crystal  space group  case  lab value  method  remark  result
As2OSeS  P1  -  -  r²SCAN+D3(BJ)  -  mean distance from Se to its 2 nearest neighbours 2.458 Å
ZrNbAl intermetallic  I4/mmm  -  -  r²SCAN  -  volume 19.5 Å³/atom
NbRhCo2 intermetallic  P4/mmm  -  -  GGA-PBEsol  -  formation energy -0.30 eV/atom
B2 MnPd  Pm-3m  ε_biax = +1% in the (110) plane  unstrained MnPd (Pm-3m): volume = 15.63 Å³/atom (diffraction)  r²SCAN  not the ground state  volume 15.2 Å³/atom
HfZrCN  Pmma  -  -  OFR2  -  calculated band gap 0.00 eV
Rb2KNaAu4Se2S2  Imm2  -  -  WC  doubtful: it includes the strain energy of another functional's geometry  formation energy -0.64 eV/atom
vanadium niobium carbide (V2NbC2)  C2/c  -  -  PET-OMat-S (machine-learned potential)  -  lowest optical phonon at the zone centre (negative if imaginary) 181.4 cm⁻¹
Re2CoZn intermetallic  P4mm  -  -  r²SCAN  -  density of states within about 0.2 eV of the Fermi level 0.595 states/eV per atom; mean Fermi velocity 3.263 10⁵ m/s; spin polarisation near the Fermi level 21.23 %; largest spin moment on one atom 1.599 μB
Mg2SnGeO6  C2/m  -  -  r²SCAN-L  -  mean electron effective mass 0.28 m_e
Sr2AgIn3 intermetallic  Cm  -  -  MACE-MPA-0 (machine-learned potential)  without LO-TO splitting  highest zone-center phonon frequency 130 cm-1
γ-SrRh2As2  -  -  -  AM05  -  volume 19.3 Å³/atom
SbSO  I4/mmm  uniaxial strain ε = -2% along [110]  -  GGA-PBEsol  -  density of states within about 0.2 eV of the Fermi level 0.088 states/eV per atom; energy relative to the unstrained cell 4.235 meV/atom; uniaxial stress, positive in tension -4.057 GPa
zinc cadmium selenide (ZnCdSe2)  P3m1  2/2 superlattice  ZnCdSe2 (alloy, F-43m): band gap = 2.1 eV (experimental value quoted from Adachi's 2009 compilation)  DD-RSH-CAM  -  calculated band gap 2.20 eV
Ta3NbNi4Ga4 intermetallic  P-43m  -  -  SevenNet-l3i5 (machine-learned potential)  -  volume 15.7 Å³/atom
L12 PtNi3  -  ε_biax = +1.5% in the (001) plane  unstrained PtNi3 (Cu3Au type, Pm-3m): saturation moment per atom = 0.415 μB (0 K, ordered state)  r²SCAN  -  net magnetic moment 0.72 μB/atom
zinc-blende cadmium selenide  F-43m  uniaxial strain ε = -1.6% along [111]  unstrained CdSe (zincblende, F-43m): zone-centre TO phonon = 169 cm⁻¹ (300 K)  r²SCAN  without LO-TO splitting  highest zone-center phonon frequency 166 cm-1